Simulation summary

[rev-vdW-DF2] BiInCu (I4mm), on the lattice of CuInSn (remark: doubtful): density of states within about 0.2 eV of the Fermi energy = 0.400 states/eV per atom, mean magnitude of the group velocity on the Fermi surface = 9.186 10⁵ m/s
[PBEsol] CuPt-ordered In0.5Ga0.5Sb, -2.25% biaxial strain in the (0001) plane: cell volume per atom = 30.6 Å³/atom
[PBEsol] Si2GeO6 (C2): cell volume per atom = 13.1 Å³/atom
[PET-OMat-S (machine-learned potential)] Ga3P2As (Imm2), on the lattice of In3P2As: bulk elastic modulus = 17 GPa
[LDA] hexagonal Ge2Sb2Te5 (remark: doubtful: it includes the strain energy of another functional's geometry): formation energy from the elements = -0.08 eV/atom; vs expt.: formation enthalpy = -96.16 kJ/mol (layered tetradymite-like, 298 K, silver-saturated, extrapolated from 455-505 K, EMF of galvanic cells)
[LDA] YF3 (Pm-3m): conduction-band effective mass = 0.65 m_e
[SevenNet-l3i5 (machine-learned potential)] CuO2 (Fd-3m), -1% biaxial strain in the (001) plane: cell volume per atom = 11.6 Å³/atom; vs expt.: unstrained CuO2 (Fmmm): volume = 18.93 Å³/atom (diffraction)
[PBEsol] ordered IrGe0.5Si0.5 (P4/mmm): mass per unit volume = 14.44 g cm⁻³, average distance from each atom to its closest neighbor = 2.575 Å, unit cell dimension a = 2.884 Å, c-axis length = 6.706 Å, mean bond length between the Ir site and its 14 nearest neighbours = 2.815 Å